Simulation summary

tetragonal K3Cl2Br (I4/mmm), under uniaxial strain of +3% in the [110] direction by HSE06@PBE => calculated energy gap 5.90 eV
tetragonal ordered Al0.5In0.5N (P4/nmm) by PBE => calculated energy gap 1.43 eV [observed: Al0.5In0.5N (alloy, wurtzite, P63mc): optical gap = 2.56 eV (film, sputtered on sapphire, degenerate n-type 10^20-10^21 cm-3, Burstein-Moss shifted)]
Ge4SSe3 (Pm), +2% uniaxial strain along [100] by GW (G0W0@PBE) => calculated energy gap 1.20 eV [observed: GeS0.25Se0.75 (alloy, Pnma): band gap = 1.27 eV (nanostructure, diffuse reflectance)]
orthorhombic Al3P2As (Imm2) by HSE06 (remark: doubtful: the step to a band edge, which was taken from another method's bands, may not hold here) => calculated energy gap 2.18 eV
orthorhombic TiWAl4 (Amm2) by LDA => calculated energy gap 0.00 eV
hexagonal WHfS2Te2 (P-6m2), -1% isotropic strain within the (0001) plane by rev-vdW-DF2 => calculated energy gap 0.00 eV
monoclinic VPt2Se6 (C2/m) by HSE06 => calculated energy gap 0.00 eV
hexagonal WS2 (P6_3/mmc), under uniaxial strain of +1.5% in the [1-100] direction by HSE06 => calculated energy gap 1.38 eV [observed: unstrained WS2 (P63/mmc): band gap = 1.35 eV (indirect)]